orthorhombic AlBN2 (#38), at 1 GPa by rev-vdW-DF2 (remark: doubtful) -> electron band mass 0.51 m_0
hexagonal MoReS4 (#187) by DFT-LDA -> volume 16.5 Å^3/atom
monoclinic Mg3CuO4 (#12) by MACE-MPA-0 (machine-learned potential) -> volume 9.7 Å^3/atom
zinc blende gallium monoarsenide (#216), -1% biaxial strain in the (110) plane by Tersoff (force field) -> energy relative to the unstrained structure 1.915 meV per atom, average in-plane stress (σxx + σyy)/2 (tensile > 0) -1.351 GPa
hexagonal Hf5CuSn3 (#193) by DFT (PBEsol) -> D(E) averaged from about 0.4 eV below to about 0.4 eV above EF 0.707 states/eV per atom
monoclinic Hf2TiCrN4 (#10), +0.5% biaxial strain in the (100) plane by DFT (PBE) -> volume 10.6 Å^3/atom
SnSiO4 (C2), -0.8% uniaxial strain along [010] by SevenNet-0 (machine-learned potential) -> volume 19.2 Å^3/atom
tetragonal lithium calcium orthosilicate (#121), at 7.5 GPa by DFT (PBE) -> electron band mass 0.51 m_0
orthorhombic TiGe3O8 (#71) by rigid-ion Morse (force field) -> volume 9.7 Å^3/atom
orthorhombic Ni5Au7AgSb3 (#38) by MACE-MPA-0 (machine-learned potential) -> volume 17.2 Å^3/atom
ordered WSe1.5Te0.5, two-dimensional (2D) nanosheet, +3% uniaxial strain in its plane, at right angles to a shortest lattice vector by PBE+SOC (remark: doubtful) -> CBM depth below vacuum 3.87 eV
osbornite (titanium(III) nitride), -0.75% biaxial strain in the (001) plane by MEAM (force field) -> energy relative to the unstrained structure 2.409 meV per atom, average in-plane stress (σxx + σyy)/2 (tensile > 0) -5.502 GPa
tetragonal KCuCrN2 (#115) by DFT (PBEsol) -> crystal density 4.083 g/cm^3, average distance from each atom to its closest neighbor 2.126 Å, unit cell dimension a 3.494 Å, lattice parameter c 6.085 Å, average distance from the Cr site to its 4 nearest neighbors 1.966 Å
Ge2P2Te, two-dimensional (2D) nanosheet by PW91 (remark: doubtful) -> D(E) averaged from about 0.2 eV below to about 0.2 eV above EF 0.385 states/eV per atom
rhombohedral palladium monotelluride (#166) by SevenNet-0 (machine-learned potential) (remark: doubtful: it includes the strain energy of another functional's geometry) -> ΔHf -0.33 eV atom⁻¹ [measured: PdTe (P63/mmc): formation enthalpy = -39 kJ/mol (298 K)]
hexagonal WNbS4 (#187) by DFT (PBE) (remark: doubtful: it includes the strain energy of another functional's geometry) -> ΔHf -0.94 eV atom⁻¹
orthorhombic CaPbTi2O6 (#25), -2.25% uniaxial strain along [010] by DFT (PBEsol) -> unit cell dimension a 3.746 Å, unit-cell parameter b 7.402 Å, lattice parameter c 4.593 Å, crystal density 5.724 g/cm^3, average distance from each atom to its closest neighbor 1.954 Å, d_min(O–first shell) 1.754 Å
MoTe4Br (P-1), at 1 GPa by PBE+D3(BJ) (remark: doubtful) -> electron band mass 0.31 m_0
ordered W0.5Mo0.5STe, two-dimensional (2D) nanosheet, +1.2% biaxial strain in its plane by PET-OMAD-S (machine-learned potential) -> energy relative to the unstrained structure 3.316 meV per atom, avg. in-plane σ2D (tension > 0) 1.376 N/m
hexagonal ScMn6Ge6 (#191), +1% uniaxial strain along [1-100] by DFT (PBE) -> unit cell dimension a 5.159 Å, lattice parameter c 8.085 Å, crystal density 7.264 g/cm^3, average distance from each atom to its closest neighbor 2.539 Å, d_min(Ge–first shell) 2.502 Å, longest Ge–X distance (X = first-shell neighbor) 2.738 Å [measured: unstrained ScMn6Ge6 (P6/mmm): a = 5.161, c = 8.076 Å (diffraction)]
trigonal Ta2Nb4C3 (#164), +1.5% uniaxial strain along [1-100] by rev-vdW-DF2 -> volume 14.1 Å^3/atom
orthorhombic Co4Pd (#63), +3% uniaxial strain along [100] by DFT (PBE) -> volume 12.0 Å^3/atom
diamond cubic elemental silicon (#227) by DFT (r2SCAN) -> theoretical minimum direct band gap 2.739 eV [measured: smallest direct gap = 3.4 eV (300 K)]
rhombohedral TiTaSi2 (#166), +2% biaxial strain in the (0001) plane by MACE-MPA-0 (machine-learned potential) -> energy relative to the unstrained structure 6.393 meV per atom, average in-plane stress (σxx + σyy)/2 (tensile > 0) 3.074 GPa
orthorhombic ordered Sn0.25Ge0.75O2 (#65), -4.5% uniaxial strain along [001] by r2SCAN+D3(BJ) -> electron band mass 0.27 m_0
rhombohedral ordered OsIn0.5Ga0.5Zn2 (#166) by DFT (PBEsol) -> D(E) averaged from about 0.2 eV below to about 0.2 eV above EF 0.523 states/eV per atom
trigonal ZrSnS4 (#156) by rev-vdW-DF2 -> unit cell dimension a 3.670 Å, lattice parameter c 23.55 Å, crystal density 4.089 g/cm^3, average distance from each atom to its closest neighbor 2.579 Å
orthorhombic ordered In0.75Ga0.25P (#25), +3% biaxial strain in the (001) plane by PBE+D3(BJ) -> electron band mass 0.06 m_0
tetragonal VAl2 (#139) by SevenNet-0 (machine-learned potential) (remark: not the ground state; doubtful: it relaxed to a cell whose proportions differ from the given one's by over 8%) -> ΔHf -0.21 eV atom⁻¹
Ca3Zr3Sn2C2 (P-4m2), -1% biaxial strain in the (100) plane by PW91 -> theoretical band gap 0.00 eV
Cd2Hg3Se2Te3 (Imm2), -3% biaxial strain in the (001) plane by PET-OMat-S (machine-learned potential) -> energy relative to the unstrained structure 7.616 meV per atom, average in-plane stress (σxx + σyy)/2 (tensile > 0) -1.210 GPa
Al2B2N3Sb (P3m1), at 15 GPa by RPBE -> D(E) averaged from about 0.2 eV below to about 0.2 eV above EF 0.151 states/eV per atom